{"formula": "Al₂Ir₃Mn", "sg": "P4/mmm, tetragonal", "xc": "r²SCAN", "colour CIELAB (L*)": 75, "colour CIELAB (a*)": -1, "colour CIELAB (b*)": 2, "colour CIELAB (C*)": 2}
{"formula": "K₂BiMoO₈P", "sg": "Ibca, orthorhombic", "xc": "r²SCAN", "field gradient Vzz (P) [×10²¹ V/m²]": 1.71, "field gradient's asymmetry (P)": 0.01}
{"formula": "IrMn₅", "sg": "Cmmm, orthorhombic", "xc": "r²SCAN", "states at the Fermi level per eV per atom of its element (Mn 3d)": 0.35, "states at the Fermi level per eV per atom of its element (Ir 5d)": 0.18}
{"formula": "SnCuLaSe₂S", "sg": "Cmcm, orthorhombic", "xc": "r²SCAN", "quadrupole coupling size (Cu) [MHz]": 5.63, "highest NQR line (Cu) [MHz]": 3.04, "field gradient Vzz (Sn) [×10²¹ V/m²]": -4.08, "field gradient's asymmetry (Sn)": 0.64, "field gradient Vzz (Se) [×10²¹ V/m²]": 3.22, "field gradient's asymmetry (Se)": 0.51}
{"formula": "NiCd₂Rb₃Cl₉", "sg": "P3̄m1, trigonal", "xc": "r2SCAN+U+rVV10", "Curie Weiss temperature [K]": -49}
{"formula": "BaSrPdSi3", "sg": "Fmmm", "xc": "r²SCAN", "permittivity at 633 nm (ε1)": 1.5, "permittivity at 633 nm (ε2)": 7.5}
{"formula": "AmAl₂Br₈", "sg": "P2/c, monoclinic", "xc": "r2SCAN+rVV10", "magnetisation [T]": 0.23}
{"formula": "pakhomovskyite (Co₃(PO₄)₂·8H₂O)", "xc": "HSE06", "calculated least direct gap [eV]": 4.63}
{"formula": "Ac₂AsH₂I", "sg": "P3̄m1, trigonal", "xc": "r²SCAN", "field gradient Vzz (H) [×10²¹ V/m²]": -0.28, "field gradient's asymmetry (H)": 0.00, "quadrupole coupling size (H) [MHz]": 0.019, "highest NQR line (H) [MHz]": 0.014, "field gradient Vzz (I) [×10²¹ V/m²]": 12.5, "field gradient's asymmetry (I)": 0.00}
{"formula": "ordered SrTe₀.₅Se₀.₂₅S₀.₂₅", "sg": "P2/m, monoclinic", "xc": "r2SCAN+rVV10", "electrons per atom (filled shells, S 3p)": 5.4, "band centre from the valence band top (filled shells, S 3p) [eV]": -1.94}
{"formula": "CsNa2WBr8", "sg": "P-1", "xc": "r2SCAN+U+rVV10", "calculated band gap [eV]": 0.8}
{"formula": "ordered MgSn₀.₅Si₀.₅As₂", "sg": "I4̄, tetragonal", "xc": "HSE06", "calculated least direct gap [eV]": 1.89, "calculated band gap with spin-orbit coupling [eV]": 1.81, "calculated least direct gap with spin-orbit coupling [eV]": 1.81}
{"formula": "TlHgIrCl6", "sg": "P312", "xc": "r2SCAN+rVV10", "energy above hull [meV/atom]": 34, "cohesive energy [eV/atom]": 2.94, "density [g/cm³]": 5.32, "formation energy with spin-orbit coupling [eV/atom]": -0.857}
{"formula": "Ti8In4CN3", "sg": "P-3m1", "xc": "r²SCAN", "calculated band gap [eV]": 0.0}
{"formula": "Ba2TaO5", "sg": "Pnma", "xc": "r²SCAN", "mean Bader basin volume (Ba) [Å³]": 23.3, "mean Bader basin volume (Ta) [Å³]": 9.3, "mean Bader basin volume (O) [Å³]": 14.5}
{"formula": "Al₈NbSc₃", "sg": "R3m, rhombohedral", "xc": "r²SCAN", "formation energy [eV/atom]": -0.5}
{"formula": "WTaCsO₆", "sg": "Imma, orthorhombic", "xc": "r2SCAN shifted to the HSE06 gap", "onset of direct absorption at 1 per μm [eV]": 4.42, "calculated onset above band gap [eV]": 0.20, "onset of direct absorption at 10 per μm [eV]": 4.72, "direct absorption at 589 nm [per μm]": 0.00, "efficiency of an ideal solar cell 0.5 μm thick by direct absorption [%]": 0.0}
{"formula": "ZnCuHf₄", "sg": "P4/mmm, tetragonal", "xc": "r²SCAN", "shear modulus [GPa]": 62.1, "Young's modulus [GPa]": 159, "Poisson ratio": 0.28, "density [g/cm³]": 12.2, "hydrostatic bulk modulus [GPa]": 123, "universal anisotropy index": 0.69}
{"formula": "Al₂Au₆Pd", "sg": "C2/m, monoclinic", "xc": "r²SCAN", "plasma frequency [eV]": 6.08, "rms Fermi velocity [×10⁵ m/s]": 8.84, "resistivity times mean free path [×10⁻¹⁶ Ω m²]": 12.5, "lowest plasma frequency [eV]": 5.48, "highest plasma frequency [eV]": 6.40, "resistivity times mean free path along best axis [×10⁻¹⁶ Ω m²]": 11.5}
{"formula": "ZnBiO₃", "sg": "R3, rhombohedral", "xc": "r2SCAN shifted to the HSE06 gap", "refractive index at 589 nm (across c)": 3.02, "refractive index at 589 nm (along c)": 2.75}
{"formula": "AcSI", "sg": "R3̄m, rhombohedral", "xc": "r2SCAN+rVV10", "field gradient Vzz (Ac) [×10²¹ V/m²]": 8.91, "field gradient's asymmetry (Ac)": 0.00, "field gradient Vzz (S) [×10²¹ V/m²]": -0.64, "field gradient's asymmetry (S)": 0.00, "quadrupole coupling size (S) [MHz]": 1.08, "highest NQR line (S) [MHz]": 0.541}
{"formula": "YNi2Si2", "sg": "P4/nmm", "xc": "r²SCAN", "volume [Å³/atom]": 15, "lab value": "YNi2Si2 (I4/mmm): volume 14.97 Å³/atom (diffraction)"}
{"formula": "RbLiOsCl6", "sg": "P312", "xc": "r2SCAN+rVV10", "electron density of states mass [m_e]": 8.7, "effective density of conduction states at 300 K [per cm³]": 6.4e+20, "distance to the next conduction band of its spin [eV]": 0.01, "distance to the conduction bottom of the other spin [eV]": 1.90, "hole mass [m_e]": 6.9, "hole density of states mass [m_e]": 4.9}
{"formula": "Ga₃CuNi₄La₂", "sg": "P4̄m2, tetragonal", "xc": "r²SCAN", "volume [Å³/atom]": 17}